When Tl-1201 (TlSr2CuO5) [P4/mmm, tetragonal] is calculated with r²SCAN, the shear modulus is 60 GPa and the Young's modulus is 155 GPa.
We ran diffusion Monte Carlo on cohesion (with LDA's fixed nodes, against r2SCAN) on rhombohedral MgB9N [R-3m, rhombohedral] and found that its correction by diffusion Monte Carlo to the cohesive energy is -0.18 eV per atom.
When tetragonal strontium titanium nitride (SrTiN2) [P4/nmm, tetragonal] is calculated with the RPA on formation and cohesion (on r2SCAN's orbitals), the cohesive energy by the RPA is 5.36 eV per atom.
We ran r²SCAN on tetragonal potassium aluminum hydride (KAlH4) [P4/mmm, tetragonal] and found that its mass that the first step gives off as H2 is 2.16 %.
When orthorhombic intermetallic Co2Sn [Cmcm, orthorhombic] is calculated with r²SCAN, the volume is 13.8 Å³ per atom. As measured, Co2Sn (P63/mmc) has a volume of 12.62 Å³/atom (diffraction).
When the c-BP(111) surface is calculated with r²SCAN (remark: may be polar), the surface energy is 2.73 J/m².
When C11b FeAl2 (double counting: fixed, kelvin: 600) is calculated with r2SCAN+DMFT at 600 K with a fixed double counting, paramagnetic, the paramagnet's gap by DMFT is 0.0 eV, the paramagnet's largest lasting local moment along one axis by DMFT is 0.03 μB and the largest instantaneous local moment along one axis by DMFT is 1.54 μB.
We ran HSE on orthorhombic HfP2S6 [Fdd2, orthorhombic] and found that its calculated least direct gap is 3.38 eV and its calculated band gap with spin-orbit coupling is 3.30 eV.
We ran r²SCAN on monoclinic Cd2Ge2AsP3 [C2, monoclinic] and found that its formation energy is -0.16 eV per atom.
When PdCrTiO6 [P42nm] is calculated with r2SCAN+U, the density is 5.48 g/cm³ and the energy above competing phases is 36 meV/atom.
When orthorhombic neodymium scandium oxide (NdScO3) [Pnma, orthorhombic] is calculated with HSE (remark: 4f levels left out), the calculated band gap is 6.15 eV. Experiment gives NdScO3 (Pnma) a band gap of 5.52 eV (film, ellipsometry).
When orthorhombic intermetallic Mg3Cu3Ga8 [Immm, orthorhombic] is calculated with r²SCAN, the volume is 16.3 Å³ per atom.
We ran r²SCAN on rhombohedral rubidium niobium fluoride (RbNbF6) [R-3, rhombohedral] and found that its bulk modulus is 17 GPa.
When rhombohedral intermetallic Sc3MnNi8 [R3m, rhombohedral] is calculated with r²SCAN, the shear modulus is 71 GPa and the Young's modulus is 185 GPa.
We ran r2SCAN+rVV10 on monoclinic Ba3Si2As4 [C2/c, monoclinic] and found that its net magnetic moment is 0.00 μB per atom.
When the (332) surface of tetragonal cobalt boride (Co2B) [I4/mcm, tetragonal] is calculated with r²SCAN, the work function is 4.90 eV.